GaAl2SI5 [P-1] / r2SCAN meta-GGA / K$_0$: 5 GPa
Hf3Si [P42/n] / r2SCAN meta-GGA / net magnetic moment μ: 0.00 μ_B/atom
(110) Co$_4$Be$_3$Si surface [Im$\bar{3}$m, no. 229], spin-unpolarized / r2SCAN meta-GGA / E$_{surf}$: 2.97 J m⁻²
MgBeSiO$_4$ [Pnma, no. 62] / r2SCAN meta-GGA / formation energy per atom: -2.82 eV per atom
Lu$_3$Au$_3$Sb$_4$ [I$\bar{4}$3d, no. 220] / r2SCAN+rVV10 / K$_0$: 95 GPa
rock-salt MgSe [Fm$\bar{3}$m, no. 225] / HSE06 hybrid DFT / net magnetic moment μ: 0.00 μ_B/atom
Ge$_2$AsTe$_2$ [R3m, no. 160] / HSE06 hybrid DFT / theoretical E$_{gap}$: 0.33 eV
(010) CaMnB$_4$ surface [Pbam, no. 55] / r2SCAN meta-GGA / work function φ: 3.91 eV
KHg2NbMo2Te3Se3 [P31m] / r2SCAN+rVV10 / volume per atom: 24.9 Å³ per atom
ZnAs$_2$ [Pna2$_1$, no. 33] / r2SCAN meta-GGA / volume per atom: 23.3 Å³ per atom; vs experiment: ZnAs2 (P21/c): volume = 23.29 Å³/atom (diffraction)
SrTcO3 [Pnma] / Meep, on r2SCAN with the gap of HSE06 / WGP extinction ratio at 365 nm: 27.2 dB / pass-axis transmittance of the wire grid at 365 nm: 65 %
SrTa4O8 [Cm] / r2SCAN meta-GGA / formation energy per atom: -2.94 eV per atom
FePt2SbO8 [P2] / r2SCAN+U / largest atomic magnetic moment: 3.96 μ_B / spontaneous magnetization: 0.00 T / lowest energy among non-FM spin configurations, referenced to FM: -13 meV per magnetic atom
Hf$_2$BeGeTe [P$\bar{6}$m2, no. 187] / r2SCAN+rVV10 / formation energy per atom: -0.71 eV per atom
LiBTe$_2$ [I$\bar{4}$2d, no. 122] / HSE06 hybrid DFT / theoretical E$_{gap}$: 1.88 eV
Li2BiSbSe4 [P2/m] / r2SCAN+rVV10 / formation energy per atom: -0.77 eV per atom
MgAl$_4$Te$_7$ [C2, no. 5] / HSEsol, of the electrons alone, at long wavelengths / linear birefringence: 0.045 / optical refractive index: 2.609
(11$\bar{2}$0) FeRu$_3$Si$_4$ surface [R$\bar{3}$m, no. 166], spin-unpolarized / r2SCAN meta-GGA / work function φ: 4.96 eV
MnCo$_6$Ni [Fm$\bar{3}$m, no. 225] / phonons alone in PBEsol, with the spins held in order, at 300 K / electron-phonon resistivity ρ$_e$-ph at T = 300 K: 19.53 μΩ·cm / phonon-limited electron MFP at 300 K: 5.2 nm
GeRuO4 [Cmmm] / DFT-LDA / K$_0$: 264 GPa
LiScAl2 [Fm-3m] / r2SCAN+rVV10 / K$_0$: 61 GPa
CaLaAs$_2$ [P6$_3$/mmc, no. 194] / r2SCAN meta-GGA / formation energy per atom: -1.50 eV per atom
In4Se [I4/m] / r2SCAN+rVV10 / net magnetic moment μ: 0.00 μ_B/atom
YBeSi [P6$_3$/mmc, no. 194], spin-orbit: if heavy / r2SCAN meta-GGA / phonon-limited resistivity at 300 K along the most conductive direction (r2SCAN, with any spin-orbit correction): 15.10 μΩ·cm / resistivity anisotropy ρ$_{max}$/ρ$_{min}$ (r2SCAN, with any spin-orbit correction): 1.31 / phonon contribution to the resistivity at 77 K from Ziman's formula with the r2SCAN functional and any spin-orbit coupling (SOC) correction: 1.33 μΩ·cm / temperature coefficient of the phonon-limited resistivity at 300 K (r2SCAN, with any spin-orbit correction): 0.425 % per K / τ$_{Drude}$ (300 K, r2SCAN, SOC-corrected where applicable): 14.6 fs / Drude plasma energy at the r2SCAN level, with any correction for the spin-orbit interaction: 4.51 eV